DFT results

- BaNa2SiTe4 [I-42m, no. 121], in the unit cell of Na2BaSiSe4: DFT-PBEsol (remark: doubtful) ⟨ε∞⟩ 7.720, static refractive index n(0) averaged over directions 2.779
- K3LuV2O8 [P-3m1]: DSH calculated energy band gap 7.32 eV
- HfSeH2 [Pmn21], +1% uniaxial strain along [100]: DFT-r2SCAN atomic volume 12.1 Å³ per atom
- ThCu2Br6 [P-31m, no. 162]: BEEF-vdW (remark: doubtful) hole eff. mass (directional harmonic avg.) 2.675 m_e
- HfSnK2Se4 [P2/m, no. 10]: SOGGA atomic volume 27.0 Å³ per atom
- Pt4Ti3 [I4/mmm, no. 139], +1.6% uniaxial strain parallel to [100]: MEAM (force field) atomic volume 15.8 Å³ per atom
- Cd4SnS2Te3 [R3m, no. 160]: DFT-HSE06 calculated lowest direct bandgap 1.038 eV
- Ti2LaSi2N [I4/mmm, no. 139], in the unit cell of LaRu2Si2N: DFT (LDA) calculated energy band gap 0.00 eV
- Pb2Sn2HgTe5 [Cm]: DFT (LDA) (remark: doubtful: it includes the strain energy of another functional's geometry) formation energy from the elements -0.23 eV per atom
- NbNi2Ga [Fm-3m], on the lattice of VNi2Ga: WC density of electronic states g(E) within roughly 0.2 eV on either side of the Fermi level 0.544 states/eV per atom, mean Fermi speed 3.440 10⁵ m/s, maximum spin magnetic moment on a single atom 0.000 μ_B
- SrCsH2F [P4/mmm, no. 123]: r2SCAN+D3(BJ) (remark: without LO-TO splitting) maximum zone-center phonon frequency (no LO-TO splitting) 1082 cm^-1
- NiSr2BaO4 [C2/c, no. 15]: rigid-ion Morse (force field) lowest zone-centre optic mode frequency (negative when imaginary) 17.32 cm^-1
- RbO3Br [R3m, no. 160]: DFT-PBEsol (remark: without LO-TO splitting) maximum zone-center phonon frequency (no LO-TO splitting) 772 cm^-1
- SrSbAs2 [C2/m, no. 12]: rev-vdW-DF2 (remark: doubtful: it includes the strain energy of another functional's geometry) formation energy from the elements -0.51 eV per atom
- Li5Mg [P-62m, no. 189]: SevenNet-0 (machine-learned potential) atomic volume 19.9 Å³ per atom
- Co4La2SiGe3 [Amm2, no. 38]: DFT-r2SCAN formation energy from the elements -0.55 eV per atom
- In3Au4Zn [P4/mmm]: DFT-PBEsol formation energy from the elements -0.12 eV per atom
- Pd2TiZr3 [Amm2, no. 38]: LAK (remark: doubtful: it includes the strain energy of another functional's geometry) mixing enthalpy with respect to I4/mmm Zr2Pd and I4/mmm Ti2Pd 28.95 meV per atom
- CuNiZr4 [P4/mmm, no. 123]: DFT-HSE06 C33 157.1 GPa, C44 56.26 GPa, Poisson's ratio (Hill) 0.312, aggregate compressional wave velocity VP 5.088 km s⁻¹, aggregate shear-wave velocity VS 2.659 km s⁻¹, elastic Debye temperature θD 332.2 K
- α-GeTe [R3m], at 2 GPa: DFT-HSE06 atomic volume 26.2 Å³ per atom; vs expt.: GeTe (Fm-3m) at ambient pressure: volume 27.16 Å³/atom (diffraction)
- Ti6GeSi [P-6m2, no. 187]: DFT-PBEsol atomic volume 15.3 Å³ per atom
- Ga2Sc6N [Fm-3m, no. 225], (001) plane strained biaxially by +1%, remaining dimensions unchanged: DFT-HSE06 calculated energy band gap 0.00 eV
- Ca2LaSc [P4mm]: PET-OMat-S (machine-learned potential) atomic volume 36.2 Å³ per atom
- GaZn2Rh4Hf [P4/mmm, no. 123]: SCAN density of electronic states g(E) within roughly 0.2 eV on either side of the Fermi level 0.186 states/eV per atom